Computed values

hybrid DFT (HSE06) predicts that Ge2SiC (R-3m) has a density of states within about 0.2 eV of the Fermi energy of 0.111 states/eV per atom.
rSCAN predicts that rhombohedral TiMgO3 (#155) (R32 atomic arrangement with 12% mixed pairs) (remark: doubtful: it includes the strain energy of another functional's geometry) has a relative energy vs. the R-3 ordering with 25% heteroatomic pairs of 189.0 meV/atom.
DFT-PBEsol predicts that Ca2Fe2Cu (Immm) (remark: not the ground state) has a bulk modulus K of 53 GPa.
SCAN0 gives monoclinic ordered Hg0.5Cd0.5S0.5Te0.25Se0.25 (#8) (R3m atomic arrangement) a theoretical energy gap of 0.81 eV.
DFT (r2SCAN) predicts that hexagonal ZnCeGe (#194) has a density of states within about 0.2 eV of the Fermi energy of 0.718 states/eV per atom, a spin polarisation of the electronic states near the Fermi level of 1.07 % and a largest on-site spin moment of 1.134 μB.
DFT-PBEsol gives orthorhombic MnTaSc2 (#44) (remark: without LO-TO splitting) a top zone-centre optical mode of 273 cm-1.
HSE06+D3(BJ) gives triclinic C17H13F3O5S (#2) (2 GPa) (remark: doubtful: the cell isn't fully relaxed) an average volume per atom of 9.1 Å³ per atom. In the lab, C17H13F3O5S (P-1) at ambient pressure shows a volume of 10.85 Å³/atom (273 K, diffraction).
LAK gives tetragonal ordered Hf0.5Ti0.5SiO4 (#119) an average volume per atom of 10.4 Å³ per atom.
DFT (r2SCAN) gives triclinic VSrSbO6 (#2) (P-1 atomic arrangement with 33% mixed pairs) a ΔHf of -2.43 eV/atom.
DFT (r2SCAN) gives monoclinic AlMgCsP2 (#12) an average volume per atom of 27.6 Å³ per atom.
DFT-PBEsol gives trigonal Zn2Cr4CO (#164) (remark: not the ground state; doubtful) a theoretical energy gap of 0.00 eV.
DFT (r2SCAN) gives orthorhombic Nb2Sr2O7 (#36) (-4.5% (001) biaxial strain, out-of-plane dimension fixed) an electron effective mass of 1.19 m_e.